Calculated properties

Mg2HgF6 [P42/mnm]; DFT-r2SCAN; shear modulus 30 GPa; Young's modulus 82 GPa
Co$_3$HfScSi$_3$Zr [Pna2$_1$]; DFT-r2SCAN; volume 14.6 Å³ per atom
K$_2$S$_3$SeZnZr [P1]; DFT-r2SCAN; magnetic moment 0.00 μB per atom
ClGe$_7$Sc$_4$ [Cmcm]; r2SCAN+rVV10; shear modulus 55 GPa; Young's modulus 135 GPa
BaLa$_2$Sr$_2$Te$_6$Y [R$\bar{3}$m]; r2SCAN+rVV10; density 5.62 g/cm³; energy above competing phases 49 meV/atom; cohesive energy 4.69 eV/atom; states at Fermi level 0.28 per eV per atom
Zr5Ti4N10 [Cmc21]; DFT-r2SCAN; density 5.99 g/cm³; energy above competing phases 116 meV/atom; cohesive energy 6.78 eV/atom; states at Fermi level 0.31 per eV per atom
orthorhombic LaScO3 [Pnma]; DD-r2SCANH with spin-orbit coupling; theoretical band gap 6.67 eV; vs experimental value: band gap = 6.0 eV (onset of optical conductivity)
intermetallic InSn$_2$Bi [Pmmn]; r2SCAN+rVV10; magnetic moment 0.00 μB per atom
Ge$_3$SiY$_4$(001) slab [Pmm2]; DFT-r2SCAN (remark: on the first side of (001), next to Ge and Y); barrier to splitting gaseous N2 in r2SCAN 1.13 eV; barrier to splitting adsorbed N2 in r2SCAN 1.96 eV; transition-state energy for splitting N2 in r2SCAN 1.130 eV; energy of N2's fragments side by side in r2SCAN -0.89 eV
2H-CuScO2 [P63/mmc], (10-10) surface; DFT-r2SCAN; surface energy 0.91 J/m²
zinc hafnium nitride Zn$_{19}$Hf$_{20}$N$_{40}$ [Cm]; DFT-r2SCAN; density 9.26 g/cm³; energy above competing phases 47 meV/atom; cohesive energy 5.53 eV/atom; states at Fermi level 0.22 per eV per atom
InGaO3 [Pnma]; DFT-r2SCAN; density 7.35 g/cm³; cohesive energy 4.66 eV/atom